Simulation summary

When VRuCoAl in P4mm, No. 99 (on the lattice of VRuCoGa) is calculated with PBEsol, the elastic constant C12 is 179.2 GPa, the elastic constant C13 is 145.8 GPa, the elastic constant C33 is 383.8 GPa, the elastic constant C44 is 109.9 GPa, the largest spin moment on one atom is 0.666 μB and the Poisson's ratio (Hill average) is 0.289.
We ran r²SCAN on Sc2PdSi2 in C2/m (+1.2% uniaxial strain along [001]) and found that its volume is 17.4 Å³ per atom.
When Sc₄SnSe₃ in Cmmm, No. 65 is calculated with PBEsol, the density of states within about 0.2 eV of the Fermi level is 0.463 states/eV per atom.
When In2Si2O7 in Fd-3m (+2% biaxial strain in the (001) plane) is calculated with HSE06, the volume is 9.7 Å³ per atom. As measured, unstrained In2Si2O7 (C2/m) has a volume of 11.89 Å³/atom (300 K, diffraction).
We ran HSE06 on MnCoPd₂Ni₈ in P-1, No. 2 (+2.4% biaxial strain in the (001) plane, other dimensions held) and found that its calculated band gap is 0.00 eV.
We ran LAK on strontium titanium oxide in R-3c, No. 167 and found that its formation energy is -3.51 eV per atom. Measurements on SrTiO3 (Pm-3m) find a formation enthalpy of -3.4666 eV/atom (298 K).
We ran HSE06 on InSnCrF₆ in P3, No. 143 and found that its largest spin moment on one atom is 2.595 μB.
We ran r2SCAN+D3(BJ) on eriochalcite (H₄CuO₂Cl₂) and found that its largest spin moment on one atom is 0.659 μB.
When Nb3Ru4In in R-3m is calculated with optB88-vdW (remark: doubtful: it includes the strain energy of another functional's geometry), the formation energy is -0.18 eV per atom.
When ZrAgGe in P4/nmm, No. 129 is calculated with MS2, the volume is 18.0 Å³ per atom.
We ran TASK on Mo₅Al₂C₂N in R-3m, No. 166 and found that its density of states within about 0.2 eV of the Fermi level is 0.750 states/eV per atom.
We ran LDA on CsKIn₂Pb₂ in P4mm, No. 99 (remark: doubtful: the k-mesh, or the interpolation on it, may be too coarse) and found that its density of states within about 0.2 eV of the Fermi level is 0.240 states/eV per atom.
We ran PBEsol+SOC on W₂FePt₉ in P4/mmm, No. 123 and found that its density of states within about 0.4 eV of the Fermi level is 1.049 states/eV per atom, its largest spin moment on one atom is 3.148 μB and its largest orbital moment on one atom, in size is 0.075 μB.
When SrMnSb₂ in P4/nmm, No. 129 is calculated with PBEsol, the volume is 26.3 Å³ per atom.
When Ru₄AgPt₃Al₈ in I4/mmm, No. 139 is calculated with PET-OMat-S (machine-learned potential), the elastic constant C44 is 103.5 GPa, the Poisson's ratio (Hill average) is 0.284, the longitudinal speed of sound in a polycrystal is 5.576 km/s, the transverse speed of sound in a polycrystal is 3.064 km/s and the elastic Debye temperature is 420.9 K.
We ran r²SCAN on fluorite calcium difluoride (-3% biaxial strain in the (110) plane) and found that its hole mass (harmonic mean over directions) is 1.855 m_e, its energy relative to the unstrained cell is 12.64 meV/atom and its mean in-plane stress, positive in tension is -5.275 GPa.
We ran PET-MAD-S 1.6+D3(BJ) (machine-learned potential) on C₁₂H₄F₄I₂O₂ in P-1, No. 2 and found that its bulk modulus is 10 GPa.
We ran PBEsol on Ba₃NiO₄ in R-3c, No. 167 (+1% uniaxial strain along [0001]) and found that its net magnetic moment is 0.25 μB per atom.
We ran r2SCAN+D3(BJ) on Mo4ReS9Te in Cm (-2.4% biaxial strain in the (001) plane) and found that its net magnetic moment is 0.05 μB per atom.
When Zr₈C₄S in P-4m2, No. 115 is calculated with SevenNet-l3i5 (machine-learned potential) (remark: without LO-TO splitting), the highest zone-center phonon frequency is 613 cm⁻¹.
We ran HSE06+D3 on C4Br4S3 in P-1 (at 3 GPa) and found that its lattice constant a is 7.376 Å, its lattice constant b is 7.871 Å, its lattice constant c is 8.631 Å, its density is 3.495 g/cm³, its mean distance to the nearest neighbour is 1.701 Å and its shortest distance from S to its first shell of neighbours is 1.703 Å.
When Mn₂Fe₅Co in P3m1, No. 156 is calculated with SevenNet-l3i5 (machine-learned potential), the formation energy is -0.01 eV per atom.
When Ca₂PdH₄ in I4/mmm, No. 139 is calculated with r²SCAN, the hole mass (harmonic mean over directions) is 0.793 m_e, the shear modulus (Hill average) is 29.87 GPa, the Young's modulus (Hill average) is 74.83 GPa, the elastic constant C11 is 104.7 GPa and the elastic constant C12 is 17.03 GPa.
We ran vdW-DF2 on BaTa₂As₂O₁₁ in R-3m, No. 166 and found that its calculated smallest direct gap is 2.909 eV.